Computed values

- WCrGe2Si2 (Amm2, orthorhombic), +2% (100) biaxial strain: DFT-LDA average volume per atom 13.6 Å3/atom
- ZrMoN2 (P-3m1, trigonal): MACE-MPA-0 (machine-learned potential) average volume per atom 11.4 Å3/atom
- TiTaSnSe6 (P3m1), at 4 GPa: PBE+D3(BJ) average volume per atom 20.8 Å3/atom
- alpha-B (R-3m), +1.5% uniaxial strain along [1-100]: GGA-PBEsol average volume per atom 7.2 Å3/atom; vs experimental value: unstrained B (R-3m): volume = 7.32 Å³/atom (diffraction)
- mercury(I) bromide (I4/mmm, tetragonal): r2SCAN+D3(BJ) average volume per atom 30.4 Å3/atom; vs experimental value: volume = 30.00 Å³/atom (diffraction)
- Al3N2Sb (P3m1): vdW-DF-cx average volume per atom 15.5 Å3/atom
- Cd2STe (R3m): PET-OMat-S (machine-learned potential) average volume per atom 31.0 Å3/atom
- CoAg2Cu (Pmm2, orthorhombic), -3% (001) biaxial strain: EAM (force field) average volume per atom 14.3 Å3/atom
- Mg4GeHfO8 (P3m1, trigonal): GGA-PBE average volume per atom 11.9 Å3/atom
- rock salt lanthanum monotelluride (Fm-3m, cubic): PBE+D3 average volume per atom 33.3 Å3/atom; vs experimental value: volume = 33.11 Å³/atom (diffraction)
- cubic vanadium(II) oxide: DFT-LDA average volume per atom 8.6 Å3/atom; vs experimental value: volume = 8.57 Å³/atom (diffraction)
- C14 Laves phase TiFe2, +2% axial strain in the [11-20] direction: MACE-MPA-0 (machine-learned potential) average volume per atom 13.0 Å3/atom; vs experimental value: unstrained TiFe2 (P63/mmc): volume = 12.89 Å³/atom (diffraction)
- Hf3NbTi2C6 (C2/m, monoclinic), +0.5% (001) biaxial strain: GGA-PBE average volume per atom 11.6 Å3/atom
- ordered In0.5Ga0.5AlO3 (Cm, monoclinic), -1% (010) biaxial strain: GGA-PBEsol average volume per atom 10.8 Å3/atom
- ordered InAs0.5P0.5 (P-4m2, tetragonal): r2SCAN+D3(BJ)-ATM average volume per atom 26.8 Å3/atom
- alpha-CsPbI3 (Pm-3m): SevenNet-l3i5 (machine-learned potential) average volume per atom 52.0 Å3/atom; vs experimental value: CsPbI3 (Pnma): volume = 44.39 Å³/atom (293 K, diffraction)
- wurtzite magnesium telluride, +2% axial strain in the [1-100] direction: GGA-PBEsol average volume per atom 33.6 Å3/atom; vs experimental value: unstrained MgTe (P63mc): volume = 32.42 Å³/atom (diffraction)
- Zr5NbN6 (P-3m1, trigonal): GGA-PBE average volume per atom 11.9 Å3/atom
- ordered CdSe0.25Te0.75 (P3m1, trigonal): r²SCAN average volume per atom 33.6 Å3/atom
- spinel ZnSc2O4, +2% (001) biaxial strain: GGA-PBEsol average volume per atom 12.0 Å3/atom
- ordered Ge0.25Si0.75O2 (Pmm2, orthorhombic): SevenNet-l3i5 (machine-learned potential) average volume per atom 8.4 Å3/atom
- CuAsF4 (Cmmm, orthorhombic): GGA-PBEsol average volume per atom 13.4 Å3/atom
- silver tantalate (R-3c, rhombohedral): MACE-MPA-0 (machine-learned potential) average volume per atom 12.5 Å3/atom; vs experimental value: AgTaO3 (R3c): volume = 12.10 Å³/atom (diffraction)
- LaFe3Pb2 (P6/mmm, hexagonal), at a pressure of 3 GPa: GGA-PBEsol average volume per atom 19.2 Å3/atom